With PET-OMat-S (machine-learned potential), we obtain for Ga2PBr (P3m1, no. 156) (remark: doubtful: it includes the strain energy of another functional's geometry) a formation energy of -0.25 eV per atom. With LAK, we obtain for WTiN2 (P3m1, no. 156) (in the WMoN2 lattice) a density of states at the Fermi level of 0.491 states/eV per atom. Calculations on Ruddlesden-Popper Sr2TiO4 (I4/mmm, no. 139) (biaxial ε∥ = +2%, (110) plane) with DFT-PBEsol (remark: doubtful) yield an electron effective mass of 0.60 m0. Calculations on CdHg2Zn2S5 (Imm2, no. 44) ((010) in-plane biaxial strain of +1.5%, no out-of-plane cell relaxation) with Stillinger-Weber (force field) yield a ΔE vs. the undeformed cell of 5.133 meV atom⁻¹ and a mean in-plane stress σ∥ (positive = tensile) of 2.362 GPa. With DFT-PBEsol, we obtain for Bi2FeAlO6 (R3, no. 146) ((0001) in-plane biaxial strain of +2%, no out-of-plane cell relaxation) (remark: not the ground state) a largest local magnetic moment (spin contribution) of 3.916 μB and a mean in-plane stress σ∥ (positive = tensile) of 6.981 GPa. Calculations on Nb3AsP2 (Fdd2) with PET-OMat-S (machine-learned potential) yield a min. optical phonon freq. at Γ (imag. as negative) of 127.1 cm^-1. With PET-OMat-S (machine-learned potential), we obtain for InScAl2N4 (P-42m, no. 111) (remark: without LO-TO splitting) a highest-frequency Γ mode without LO–TO splitting of 647 cm^-1. With r2SCAN+D3(BJ), we obtain for W2Re2SSe7 (Pm, no. 6) (+1.2% uniaxial strain parallel to [100]) a V/N of 20.2 Å³/atom. As measured, FeSe2 (Pnnm) has a band gap of 0.9 eV. Calculations on marcasite-type FeSe2 (Pnnm) with mBJ yield a computed energy gap of 1.13 eV. Calculations on YSc2In2N5 (P-1) with DFT-PBEsol yield a K0 of 186 GPa. With HSE06@PBE, we obtain for a two-dimensional (2D) nanosheet of InGaTe2 (remark: doubtful) an E_vac − E_CBM of 3.81 eV. In experiments on Al2O3 (R-3c), the shear modulus is 165.3 GPa. In experiments on Al2O3 (phase not stated), the Young's modulus is 400 GPa (fiber). With rigid-ion Morse (force field), we obtain for Al2O3 (R-3, no. 148) a Voigt–Reuss–Hill shear modulus of 118.9 GPa, an E_Hill of 305.6 GPa, a stiffness matrix element C11 of 477.7 GPa, a stiffness matrix element C12 of 218.1 GPa, a stiffness matrix element C13 of 108.2 GPa and a stiffness matrix element C33 of 362.2 GPa. Calculations on WMo2N3 (Cmc21, no. 36) with PET-OMAD-S (machine-learned potential) yield a Voigt–Reuss–Hill shear modulus of 205.4 GPa, an E_Hill of 516.3 GPa, an isotropic Poisson ratio (VRH) of 0.257, a polycrystalline longitudinal elastic wave velocity vl of 7.309 km s⁻¹, a transverse acoustic velocity vT in polycrystalline form of 4.182 km s⁻¹ and a θD from elastic constants of 645.5 K. Calculations on YSi2TaO8 (I-4m2, no. 119) (+2% uniaxial strain parallel to [100]) with HSE06@PBE yield a computed energy gap of 5.27 eV. Calculations on KTiHf2O6 (Amm2, no. 38) with DFT-r2SCAN yield a largest local magnetic moment (spin contribution) of 0.904 μB. Calculations on ZrSi3C2Ge2 (R3m, no. 160) with DFT-PBEsol yield a V/N of 14.8 Å³/atom. With PET-OMAD-S (machine-learned potential), we obtain for Ca2In (Pnma) (-2% biaxial strain in the (001) plane) a ΔE vs. the undeformed cell of 4.976 meV atom⁻¹ and a mean in-plane stress σ∥ (positive = tensile) of -1.345 GPa. Calculations on GeSb2S2Te2 (Cm, no. 8) with DFT (LDA) yield a min. optical phonon freq. at Γ (imag. as negative) of -105.8 cm^-1. Calculations on AuO2 (Fmmm, no. 69) (biaxial ε∥ = +1.5%, (001) plane) with DFT (LDA) yield a V/N of 14.3 Å³/atom. Calculations on NbAg (P63/mmc) (on the lattice of NbCu) with DFT-PBEsol yield a mean nearest-neighbour (NN) spacing of 2.452 Å and a mean bond length between the Ag site and its 8 nearest neighbours of 2.513 Å. With PET-OMAD-S (machine-learned potential), we obtain for Pt6GeSi2 (P-6, no. 174) a min. optical phonon freq. at Γ (imag. as negative) of 25.65 cm^-1. Calculations on BaAl2HfO6 (P4/mmm, no. 123) with DFT-r2SCAN yield a computed smallest direct gap of 2.984 eV. With DFT (LDA), we obtain for CdZnS2 (P3m1, no. 156) a min. optical phonon freq. at Γ (imag. as negative) of 52.80 cm^-1. With DFT (LDA), we obtain for CdH2O2 (P-3m1, no. 164) a directionally averaged hole effective mass (harmonic mean) of 1.037 m0.